RhPtO4 (Pmmm) ((001) biaxial strain, ε = +1.2%) was studied in DFT (PBE), where its cell volume per atom equals 11.2 Å³ per atom.

Fe2Pt3PdNi2 (Pmm2) was studied in DFT (PBE), where its density of states within about 0.2 eV of the Fermi energy equals 0.885 states/eV per atom, its spin polarization near the Fermi level equals -55.75 % and its largest single-site spin moment (m_max) equals 3.163 μ_B.

ferroelectric orthorhombic HfO2 was studied in DFT (PBE), where its formation energy from the elements equals -3.54 eV atom⁻¹. When HfO2 (phase not stated) is measured, the formation enthalpy is -1140 kJ/mol (293 K).

Within DFT (PBEsol), a nanosheet of SnBiSbTe4 (uniaxially strained in-plane by +3%, normal to a shortest lattice vector) is found to have a conduction band minimum below the vacuum level of 4.69 eV.

LuAl3N4 (P3m1) was studied in DFT (PBEsol), where its CBM effective mass equals 0.31 mₑ.

Within r2SCAN meta-GGA, Ba3Fe2Si4O14 (C2) is found to have a largest single-site spin moment (m_max) of 4.090 μ_B.

Within DFT (PBEsol), BaSrRuTiO6 (F-43m) (remark: doubtful: it includes the strain energy of another functional's geometry) is found to have a formation energy from the elements of -2.58 eV atom⁻¹.

NaCaLaBr6 (P312) was studied in DFT (PBE), where its compression modulus equals 20 GPa.

Ga3Al2InSb6 (Cm) (+0.8% uniaxial strain along [100]) was studied in DFT (PBEsol), where its longest In–X distance (X = first-shell neighbor) equals 3.309 Å.

MgCdZn2S4 (P3m1) (P3m1 order with 30% unlike pairs) was studied in WC (remark: doubtful: it includes the strain energy of another functional's geometry), where its energy relative to the P3m1 ordering with 20% unlike pairs equals 2.774 meV per atom.

MoPN3 (Amm2) was studied in DFT (PBEsol), where its volumetric mass density equals 4.245 g cm⁻³, its average nearest-neighbour interatomic distance equals 1.707 Å, its unit-cell parameter a equals 2.746 Å, its b equals 5.319 Å, its c-axis lattice parameter equals 9.049 Å and its average of the 5 shortest interatomic distances from the Mo site equals 2.006 Å.

WReS4 (P21/m) (under 3 GPa) was studied in rev-vdW-DF2, where its cell volume per atom equals 17.3 Å³ per atom.

ordered Sc0.5Al0.5N (Pna21) was studied in r2SCAN+rVV10, where its energy relative to the P-6m2 phase equals -110.5 meV per atom.

Within r2SCAN meta-GGA, ZnSnO3 (R32) is found to have a Debye temperature from elastic wave velocities of 446.7 K.

rutile TiO2 (P42/mnm) (at 3 GPa) was studied in GFN1-xTB (tight binding), where its cell volume per atom equals 9.1 Å³ per atom. When TiO2 (P42/mnm) at ambient pressure is measured, the volume is 10.40 Å³/atom (diffraction).

Within DFT (PBE), Ba2AlNbO6 (P4/mmm) (remark: doubtful) is found to have a hole effective mass (harmonic mean over directions) of 1.488 mₑ.